formula, space group, case, functional, remark, result, experiment
HfCrAg, P4/nmm, -, DFT-HSE06, -, energy of formation 0.4 eV/atom, -
YbCs2Cl4, I4/mmm, +0.75% equibiaxial strain in (001), DFT-PBEsol, doubtful; 4f levels left out, computed band gap 5.1 eV, -
Zn5S3Se2, R3m, -, DFT-PBEsol, -, lowest optical phonon at the zone centre (negative if imaginary) 41.88 cm⁻¹; mean lattice thermal conductivity at 300 K 13.97 W/(m K); lattice thermal conductivity across the c axis at 300 K 15.13 W/(m K); mean lattice thermal conductivity at 300 K with a single isotope of each element 14.64 W/(m K), -
Cu2Y2Te, P-6m2, -, DFT-PBEsol, -, energy of formation -0.7 eV/atom, -
CdMg2O3, P-3m1, +0.8% equibiaxial strain in (10-10), revM11, -, computed band gap 9.4 eV, -
Mn2Co3Tl, Cmmm, on the lattice of Mn2Co3Al, DFT-PBEsol, without LO-TO splitting, top optical phonon 378 cm-1, -
AsCu3, Pm-3m, at 3 GPa, SCAN, -, volume 12 Å³/atom, AsCu3 (P-3c1) at ambient pressure: volume 13.48 Å³/atom (diffraction)
AgK2Sb, Cmcm, -1.5% [100] uniaxial strain, B3PW91, -, "computed smallest direct gap 2.383 eV; energy relative to the unstrained cell 0.935 meV/atom; uniaxial stress, positive in tension -0.553 GPa", -
NiPt2Ru3, P4/mmm, -, MACE-MPA-0 (machine-learned potential), without LO-TO splitting, top optical phonon 206 cm-1, -
WC-type niobium nitride, -, -2% equibiaxial strain in (10-10), mBEEF, -, "density of states within about 0.2 eV of the Fermi level 0.102 states/eV per atom; energy relative to the unstrained cell 21.73 meV/atom; mean in-plane stress, positive in tension -15.98 GPa", -
Ba2AlBiO6, Fm-3m, -, MACE-MPA-0 (machine-learned potential), -, shear modulus (Hill average) 68.08 GPa; Young's modulus (Hill average) 172.2 GPa; elastic constant C11 186.5 GPa; elastic constant C12 89.49 GPa; elastic constant C44 85.43 GPa; Poisson's ratio (Hill average) 0.265, -
TlCuMg4, I422, -, DFT-PBEsol, -, bulk modulus 49 GPa, -
spinel nickel germanate, -, +2% equibiaxial strain in (001), PET-OMat-S (machine-learned potential), without LO-TO splitting, top optical phonon 686 cm-1, -
BeZnTe2, P3m1, -2.25% biaxial strain in the (0001) plane, DFT-PBEsol, -, "energy relative to the unstrained cell 10.02 meV/atom; mean in-plane stress, positive in tension -2.897 GPa", -
3R-MoS2, R3m, -, DFT-HSE06, doubtful: it includes the strain energy of another functional's geometry, energy of formation -0.9 eV/atom, MoS2 (P63/mmc): formation enthalpy -65.8 kcal/mol (298 K)
Ti4C2GeCd, P-6m2, -, DFT-PBEsol, -, elastic constant C33 265.2 GPa; elastic constant C44 75.51 GPa; Poisson's ratio (Hill average) 0.238; longitudinal speed of sound in a polycrystal 6.656 km/s; transverse speed of sound in a polycrystal 3.901 km/s; elastic Debye temperature 537.2 K, -